Task: estimate the DFT-HSE06 result for a (010) slab of monoclinic Hf₂Te₃ (space group P2₁/m, no. 11) (9.7 Å thick film).
Answer: E_vac − EF 4.33 eV

Q: What does DFT-r2SCAN give for a Ge_Sb center (6-fold site) in orthorhombic CaV₃Sb₄ (space group Fmmm, no. 69) (1 of 16 replaced)?
A: The cell parameter a is 5.591 Å, the b-axis lattice constant is 9.748 Å, the unit cell dimension c is 23.98 Å, the average nearest-neighbor distance at the 6-coordinate dopant site is 2.599 Å and the atomic volume change ΔΩ/Ω0 is -0.817 %.

Task: estimate the DFT (LDA) result for orthorhombic La₃NbO₇ (space group C222₁, no. 20) (remark: doubtful: it includes the strain energy of another functional's geometry).
Answer: formation energy from the elements -3.63 eV atom⁻¹

Q: What does r2SCAN+rVV10 give for a (10-10) slab of hexagonal cadmium(II) telluride (4.0 Å thick film)?
A: The calculated minimum direct band gap is 2.124 eV.
As measured, CdTe (P63mc) has a band gap of 1.47 eV (film, UV-Vis absorption).

Q: What does DFT-PBEsol give for a slab cut parallel to the (100) plane of Sc₂Ni₂In (roughly 7 angstroms thick, using the ordered phase's crystallographic axes, outermost nickel atoms replaced by palladium)?
A: The density of electronic states g(E) within roughly 0.2 eV on either side of the Fermi level is 0.703 states/eV per atom.

Q: What does BLYP give for tetragonal RhNi₄Cu₁₅ (space group P4/mmm, no. 123) (remark: doubtful: it includes the strain energy of another functional's geometry)?
A: The formation energy from the elements is 0.07 eV atom⁻¹.

Q: What does DFT-r2SCAN give for rhombohedral PdSnF₆ (space group R-3, no. 148)?
A: The cell parameter a is 5.276 Å and the unit cell dimension c is 14.57 Å.
Experimentally, it has c = 14.64 Å (LiSbF6 type).

Q: What does r2SCAN+rVV10 give for a (010) slab of orthorhombic NiCu₅Al₆ (space group Cmmm, no. 65) (18.5 Å thick film)?
A: The surface energy per unit area is 1.17 J m⁻².

Task: estimate the DFT-HSE06 result for a (10-10) slab of trigonal CsKNa₂Te₂ (space group P-3m1, no. 164) (13.9 Å thick film).
Answer: calculated minimum direct band gap 1.980 eV

Task: estimate the r2SCAN+D3(BJ) result for rhombohedral Sb₂Se₂Te (space group R-3m, no. 166).
Answer: cell parameter a 4.115 Å and unit cell dimension c 29.48 Å
Measurements on Sb2Se2Te (R-3m) find a = 4.12, c = 29.5 Å (hexagonal, single crystal, approximate, end of single-phase solid solution range).

Q: What does DFT-r2SCAN give for monoclinic Sc₂Y₂As₂BiSb (space group Pm, no. 6)?
A: The mixing enthalpy with respect to R3m ScYAsSb and R3m ScYAsBi is 1.140 meV atom⁻¹.

Q: What does r2SCAN+rVV10 give for a neutral Cu_Al center in orthorhombic PtNi₂CuAl₄ (space group Pmmm, no. 47) (vs. pure elements, 32 atoms/cell)?
A: The formation enthalpy is 0.93 eV.